Simulation summary

hybrid DFT (HSE06) gives SnGeSi(010) surface (Imma, no. 74) (6.3 Å film, hydrogen-capped) a calculated smallest direct gap of 0.915 eV.
HISS gives Ga3N2P(010) surface (Cmc21, no. 36) (8.8 Å film) an electron affinity of 3.25 eV.
PET-OMat-S (machine-learned potential) predicts that ordered Zn0.2Cd0.2Hg0.6S0.2Te0.8 (Cm, no. 8) has a volume of 33.2 Å³/atom.
hybrid DFT (HSE06) predicts that Se_O (6-fold site) in Ca2Ga2O5 (Ima2, no. 46) (1 in 20) has a lattice constant c of 5.452 Å.
DFT (LDA) gives Al2InAs3 (Cmc21) a hole mass (harmonic mean over directions) of 0.211 m_e and an energy of mixing from InAs and AlAs in the P63mc structure of -1.774 meV/atom.
DFT (r2SCAN) gives V_Mn^0 in MnCo2Si (P4/mmm, no. 123) (32-atom cell, from the pure elements) a formation energy of 3.07 eV.
HSE12s gives Sr2MnO3F(100) surface (P4/nmm, no. 129) (9.5 Å film) (remark: not the ground state; doubtful) a calculated band gap of 1.62 eV.
TASK predicts that a two-dimensional crystal of ordered MoSSe0.5Te0.5 (C2/m, no. 12) (2 layers) has a hole mass (harmonic mean over directions) of 2.376 m_e.
DFT (r2SCAN) gives Li5PS (P4/mmm, no. 123) a lattice constant a of 4.064 Å and a lattice constant c of 5.989 Å.
DFT (r2SCAN) gives the (100) surface of Ba2Ag3Se2S2 (I4/mmm) (9.5 Å film) a surface energy of 0.43 J/m2.
hybrid DFT (HSE06) gives the (100) surface of CuInTe2 (Pmn21) (11.0 Å film) a calculated band gap of 1.27 eV. As measured, bulk CuInTe2 (chalcopyrite, I-42d) has a band gap of 0.95 eV (298 K).
DFT (PBEsol) predicts that bct elemental tin(001) surface (I4/mmm, no. 139) (16.9 Å film) has a mean distance to the nearest neighbour of 3.161 Å, a distance between the film's outermost nuclei of 14.85 Å and a shortest distance between two atoms of 3.097 Å.
PET-OMat-S (machine-learned potential) gives In5Ga3NAs7 (R3, no. 146) an elastic constant C44 of 23.62 GPa, a highest zone-centre vibration of the computed cell of 388.9 cm⁻¹, an energy of mixing from Ga8NAs7 and In8NAs7 in the R3 structure of 40.34 meV/atom, a Poisson's ratio (Hill average) of 0.299, a Vickers hardness (empirical estimate) of 3.563 GPa and a longitudinal speed of sound in a polycrystal of 3.744 km/s.
optB88-vdW gives MnIr2Al4(0001) surface (R-3m, no. 166) (20.1 Å film) a density of states within about 0.2 eV of the Fermi level of 0.425 states/eV per atom, a spin polarisation near the Fermi level of -38.51 % and a largest spin moment on one atom of 2.979 μB.
HISS gives Br_I in a sheet of CaTlTeI (1 in 9) (remark: doubtful) an ionization energy of 6.68 eV.
DFT (LDA) predicts that ZrIrAs(11-20) surface (P-6m2, no. 187) (10.8 Å film) (remark: doubtful: it includes the strain energy of another functional's geometry) has a surface energy of 2.15 J/m2.
r2SCAN+D3(BJ) gives a two-dimensional crystal of Li2TeCl6 (P-31m, no. 162) (1 layer) an electron affinity of 4.32 eV.
vdW-DF2 predicts that KLiSe (P4/nmm) has a volume of 25.7 Å³/atom. Measurements on KLiSe (P4/nmm) find a volume of 24.62 Å³/atom (diffraction).
r2SCAN+D4 predicts that ordered Cd0.8Zn0.2Te(100) surface (I-4, no. 82) (5.1 Å film) has an ionization energy of 5.55 eV.
DFT (r2SCAN) predicts that CsRbMnI6 (F-43m, no. 216) has a bulk modulus of 12 GPa.
DFT (r2SCAN) gives Cd_Al (site 2 of 2) in ordered Sc3In0.25Al0.75 (P4/mmm, no. 123) (1 in 6) a density of states within about 0.4 eV of the Fermi level of 1.315 states/eV per atom.
PET-OMat-S (machine-learned potential) gives Zr4AuGe(101) surface (P4/mcc, no. 124) (6.3 Å film) a surface energy of 1.48 J/m2.
optPBE-vdW predicts that the (100) surface of Ca3Pt2Au (Cmmm) (9.8 Å film) has a work function of 3.02 eV.
DFT (r2SCAN) predicts that LaPdZnGe2(100) surface (I-4m2, no. 119) (6.3 Å film) (remark: doubtful: the cell's symmetry or starting geometry may have kept it from a lower structure) has a density of states within about 0.2 eV of the Fermi level of 0.507 states/eV per atom.
AM05 predicts that Co2NiAg (P4mm) has a net magnetic moment of 0.93 μB/atom.
hybrid DFT (HSE06) predicts that ordered ZnGeSb1.5P0.5 (C2, no. 5) has a formation energy of -0.09 eV/atom.
vdW-DF2 gives Ga_Ni^0 in Ca3Ni2Ga3 (P-1, no. 2) (32-atom cell) a density of states within about 0.4 eV of the Fermi level of 0.545 states/eV per atom.
DFT (PBEsol) predicts that Zr_Sr in Sr3Ta4O12 (Im-3, no. 204) (1 in 6) (remark: doubtful) has a substitution energy of 4.12 eV.
hybrid DFT (HSE06) predicts that Ti2Nb5Mo(100) surface (I4/mmm, no. 139) (11.4 Å film) has a calculated band gap of 0.00 eV.
DFT (r2SCAN) predicts that BaAg5Ga2(010) surface (Immm, no. 71) (11.3 Å film) has a work function of 3.55 eV.
MEAM (force field) predicts that the (11-20) surface of FeCo3Ni3 (R3m) (3.7 Å film) has a surface energy of 2.07 J/m2.
DFT (PBEsol) predicts that CaNi4Sb2(100) surface (P42/mnm, no. 136) (11.3 Å film) has a density of states within about 0.2 eV of the Fermi level of 0.895 states/eV per atom.